Calculated properties

According to r2SCAN meta-GGA, Zr4Ni3Be5 intermetallic (space group Pm, no. 6) (spin polarisation off) has a modulus of rigidity (G) of 65 GPa and a Young's modulus of elasticity of 167 GPa. At the r2SCAN meta-GGA level, CaU2WO10 (space group P1) shows a modulus of rigidity (G) of 43 GPa and a Young's modulus of elasticity of 110 GPa. According to r2SCAN+rVV10, rock-salt tin monotelluride (space group Fm-3m, no. 225) has a modulus of rigidity (G) of 32 GPa and a Young's modulus of elasticity of 78 GPa. When it is measured, the shear modulus is 20.8 GPa (isotropic average of measured elastic constants) and the Young's modulus is 51.2 GPa (ultrasonic pulse echo). At the r2SCAN meta-GGA level, Cr5BeB4 (space group P4/m) shows a modulus of rigidity (G) of 233.4 GPa and a Young's modulus of elasticity of 555 GPa. According to r2SCAN+rVV10, PdSrTeO6 (space group P312, no. 149) has a modulus of rigidity (G) of 49 GPa and a Young's modulus of elasticity of 128 GPa. According to r2SCAN meta-GGA, 2H-molybdenum(IV) telluride has a modulus of rigidity (G) of 21 GPa and a Young's modulus of elasticity of 50 GPa. According to r2SCAN meta-GGA, LuNi2Be2 intermetallic (space group I4/mmm, no. 139) (spin polarisation off) has a modulus of rigidity (G) of 64 GPa and a Young's modulus of elasticity of 164 GPa. According to DFT (PBE), Lu5Ir3 intermetallic (space group P63/mcm, no. 193) has a modulus of rigidity (G) of 35.2 GPa and a Young's modulus of elasticity of 94 GPa. At the r2SCAN meta-GGA level, CaPt2AuSi (calcium platinum gold silicide) (space group P4/nmm, no. 129) shows a modulus of rigidity (G) of 59 GPa and a Young's modulus of elasticity of 155 GPa. At the DFT (PBE) level, HfReC2 (hafnium rhenium carbide) (space group P63/mmc, no. 194) shows a modulus of rigidity (G) of 123 GPa and a Young's modulus of elasticity of 325 GPa. At the r2SCAN+rVV10 level, Tl2Cu2HfTe4 (thallium copper hafnium telluride) (space group C222, no. 21) shows a modulus of rigidity (G) of 14 GPa and a Young's modulus of elasticity of 36 GPa. According to r2SCAN meta-GGA, CeRhPt2 (space group P-3m1) has a modulus of rigidity (G) of 67 GPa and a Young's modulus of elasticity of 179 GPa. According to DFT (PBE), V7Cr2B2C7 (space group Cmmm) has a modulus of rigidity (G) of 211 GPa and a Young's modulus of elasticity of 513 GPa. At the r2SCAN meta-GGA level, KB2O3F (space group P-3, no. 147) shows a modulus of rigidity (G) of 38 GPa and a Young's modulus of elasticity of 93 GPa. At the r2SCAN meta-GGA level, Ta2WC2 (space group I4/mmm) shows a modulus of rigidity (G) of 165.4 GPa and a Young's modulus of elasticity of 421 GPa. According to r2SCAN meta-GGA, Zr3Hg intermetallic (space group Pm-3n, no. 223) has a modulus of rigidity (G) of 63 GPa and a Young's modulus of elasticity of 160 GPa.